GW (G0W0 from r2SCAN) run on tetragonal In2AlN3 (No. 119), -0.75% biaxial strain in the (001) plane finished: computed direct gap Eg,dir = 1.422 eV
B3LYP run on tetragonal RbK2CuSe2 (No. 139) finished: computed direct gap Eg,dir = 2.969 eV, 50th-percentile optical transition energy = 6.641 eV
DFT-HSE06 run on rhombohedral perovskite BiAlO3 finished: computed direct gap Eg,dir = 4.159 eV
DFT-HSE06 run on monoclinic CaMg5Se6 (No. 12), +1% biaxial strain in the (100) plane finished: computed direct gap Eg,dir = 3.208 eV
LAK run on trigonal BaMg2N2 (No. 164), at 12 GPa finished: computed direct gap Eg,dir = 1.532 eV
r2SCAN0 run on rhombohedral zirconium diselenide (No. 166), at 4 GPa finished: computed direct gap Eg,dir = 2.466 eV; vs lab value: ZrSe2 (P-3m1) at ambient pressure: smallest direct gap 1.61 eV
PBEsol+SOC run on Sc2Se2Te (Immm) finished: computed direct gap Eg,dir = 1.023 eV
PBE0 run on rhombohedral Sc3In2Al2N7 (No. 166), -2% biaxial strain in the (0001) plane finished: computed direct gap Eg,dir = 2.888 eV, strain energy Es = 14.90 meV per atom, average of the two in-plane principal stresses (tension taken as positive) = -11.48 GPa
GW (G0W0 from HSE06) run on rhombohedral CsRbSn2O3 (No. 166) finished: computed direct gap Eg,dir = 2.463 eV
r2SCAN+rVV10 run on Pb6S5Te (C2/m) finished: computed direct gap Eg,dir = 0.624 eV
DFT (LDA) run on orthorhombic MgSnPAs (No. 24) finished: computed direct gap Eg,dir = 0.987 eV
DFT-PBEsol run on rhombohedral KYS2 (No. 166), +1% biaxial strain in the (11-20) plane finished: computed direct gap Eg,dir = 2.841 eV
GW (G0W0 from r2SCAN) run on cubic copper(I) tetracyanoborate (No. 215), -1.6% biaxial strain in the (001) plane finished: computed direct gap Eg,dir = 5.267 eV
r2SCANh run on rhombohedral Ga2PbBr6 (No. 146) finished: computed direct gap Eg,dir = 3.485 eV
HSE12 run on tetragonal MgAl2Se4 (No. 111) finished: computed direct gap Eg,dir = 3.611 eV
DFT-HSE06 run on AgAu2TeSe3I (Cm), on the lattice of AgAu2TeSe3Br (remark: doubtful: it relaxed to a cell whose proportions differ from the given one's by over 8%) finished: computed direct gap Eg,dir = 1.747 eV
DFT-HSE06 run on triclinic Ba2CaB2Te2Se4 (No. 2) finished: computed direct gap Eg,dir = 2.380 eV
rev-vdW-DF2 run on KRhSe2 (R-3m) finished: computed direct gap Eg,dir = 0.896 eV
DFT-r2SCAN run on tetragonal YGaAl2N4 (No. 111) finished: computed direct gap Eg,dir = 3.000 eV
DFT-HSE06 run on tetragonal Tl3RbS2 (No. 115), at 0.5 GPa (remark: doubtful) finished: computed direct gap Eg,dir = 0.622 eV
DD-RSH-CAM run on Na2Be2PAs (P-6m2) finished: computed direct gap Eg,dir = 2.330 eV
HISS+SOC run on Mg3ZnS4 (R-3m), on the lattice of Mg3ZnSe4 finished: computed direct gap Eg,dir = 3.341 eV
DFT-PBEsol run on tetragonal LiMgBN2 (No. 119) finished: computed direct gap Eg,dir = 3.441 eV
DFT-r2SCAN run on rhombohedral HfNb3O6 (No. 148) finished: computed direct gap Eg,dir = 1.502 eV
DFT-HSE06 run on orthorhombic AgGaSSe (No. 24) finished: computed direct gap Eg,dir = 1.864 eV; vs lab value: AgGaSSe (alloy, I-42d): band gap 2.33 eV (nanostructure, UV-vis absorption edge extrapolation)
DFT-HSE06 run on orthorhombic hafnium germanate (No. 47) finished: computed direct gap Eg,dir = 2.999 eV
CAM-B3LYP run on cubic calcium fluoride, -0.75% uniaxial strain along [110] finished: computed direct gap Eg,dir = 12.90 eV; vs lab value: unstrained CaF2 (fluorite, Fm-3m): smallest direct gap 11.7 eV (single crystal, Γ15-Γ1 interband transition, above exciton peak, reflection spectra)
DFT-HSE06 run on trigonal BeZn2Se2Te (No. 156) finished: computed direct gap Eg,dir = 2.368 eV
PBE0+SOC run on trigonal CsGeO6I (No. 149) finished: computed direct gap Eg,dir = 5.594 eV, G_Hill = 28.10 GPa, Young's modulus (Voigt–Reuss–Hill average) = 72.93 GPa, elastic constant C11 = 177.8 GPa, elastic constant C12 = 77.88 GPa, elastic constant C13 = 16.09 GPa
DFT (LDA) run on hexagonal cadmium telluride, +0.75% biaxial strain in the (11-20) plane finished: computed direct gap Eg,dir = 0.370 eV; vs lab value: CdTe (P63mc): band gap 1.47 eV (film, UV-Vis absorption)
HISS run on trigonal SrPbWO6 (No. 149) finished: computed direct gap Eg,dir = 3.533 eV
GW (G0W0 from r2SCAN) run on trigonal ordered Mg0.25Hg0.5Zn0.25Te (No. 156), +2.25% shear strain between [11-20] and [0001] finished: computed direct gap Eg,dir = 0.841 eV